GeN<sub>2</sub>PTi<sub>4</sub> in P-6m2 / r2SCAN+rVV10 / volume 12.4 Å³ per atom
open-framework Si (Si24), [010]–[001] shear strain: +2.25% / DFT-PBEsol / energy relative to the unstrained cell 1.142 meV/atom / shear stress 0.755 GPa
NbO<sub>4</sub>Y in P2/c, P = 5 GPa / PET-OMAD-S (machine-learned potential) / volume 11.7 Å³ per atom [observed: NbO4Y (C2/c) at ambient pressure: volume 12.36 Å³/atom (diffraction)]
AsMgSe<sub>3</sub> in R-3 / DD-RSH-CAM / calculated band gap 2.77 eV
Pt<sub>2</sub>Rh in I4/mmm / DFT-HSE06 / density of states within about 0.2 eV of the Fermi level 1.305 states/eV per atom / mean Fermi velocity 4.692 10⁵ m/s
LiVTe2 in P63/mmc, +2% biaxial strain in the (0001) plane / DFT-PBEsol / lowest optical phonon at the zone centre (negative if imaginary) 37.17 cm⁻¹
HgS<sub>2</sub>Zn in I-42d, P = 4.5 GPa / MACE-MPA-0 (machine-learned potential) (remark: without LO-TO splitting) / highest zone-center phonon frequency 328 cm⁻¹
AgAl<sub>4</sub>AuCa<sub>6</sub> in I4/mmm / DFT-PBEsol / volume 24.3 Å³ per atom